Calculated properties

| Compound | Space group | Case | Method | Remark | Result | lab value |
|---|---|---|---|---|---|---|
| Pr2O3 | P-3m1 | +0.5% uniaxial strain along [0001] | DFT (PBEsol) | - | cell parameter a 3.776 angstrom; c 5.887 angstrom; mass per unit volume 7.535 g/cm³; average nearest-neighbor distance 2.342 angstrom; minimum first-shell distance around O 2.276 angstrom; largest O–ligand distance in the first coordination shell 2.607 angstrom | unstrained Pr2O3 (P-3m1): a = 3.85, c = 6 Å (powder X-ray diffraction); unstrained Pr2O3 (hexagonal, P-3m1): density 6.9 g/cm³ (298 K) |
| monoclinic SnCdSi2O6 | C2/c, #15 | +2.4% biaxial strain in the (001) plane | r2SCAN meta-GGA | - | E_strained − E_unstrained 7.171 meV atom⁻¹; mean in-plane normal stress in the tension-positive convention 3.776 GPa | - |
| B1 zinc oxide | - | -1% biaxial strain in the (001) plane | r²SCAN+D3(BJ)-ATM | - | volume 9.6 Å3/atom | unstrained ZnO (P63mc): volume 11.90 Å³/atom (293 K, diffraction) |
| ZrSiO4 | I41/amd | +1.5% uniaxial strain along [001] | rigid-ion Morse (force field) | - | E_strained − E_unstrained 2.958 meV atom⁻¹; applied uniaxial stress (σ > 0 for tension) 5.702 GPa | - |
| anatase titanium dioxide | - | started as C2/c | DFT (PBEsol) | - | mass per unit volume 3.896 g/cm³; average nearest-neighbor distance 1.930 angstrom; cell parameter a 3.773 angstrom; c 9.564 angstrom; minimum nearest-neighbour distance for Ti 1.930 angstrom | density 3.84 g/cm³ (anatase, theoretical density), a = 3.784, c = 9.515 Å (anatase) |
| Pb4SSe2Te | Pmm2 | at 4.5 GPa | DFT (PBEsol) | - | largest Pb–ligand distance in the first coordination shell 3.141 angstrom; volumetric change -7.553 % | - |
| cubic AgYCs2F6 | Fm-3m, #225 | +4.5% biaxial strain in the (110) plane, other dimensions held | r2SCAN meta-GGA | without LO-TO splitting | ω_max(Γ) 453 cm⁻¹ | - |
| rhombohedral InLa2ScO6 | R3, #146 | - | rSCAN | doubtful | hole conductivity effective mass (directional harmonic mean) 1.552 m₀ | - |